Calculated properties

formula  space group  functional  result  experiment
orthorhombic Cr3FeB2  Fdd2  PBE  magnetic moment per atom 0.05 μB/atom  -
rhombohedral Gd2PtAl6Si4  R-3m  r2SCAN  V/N 19.6 Å^3/atom  volume 19.64 Å³/atom (293 K, diffraction)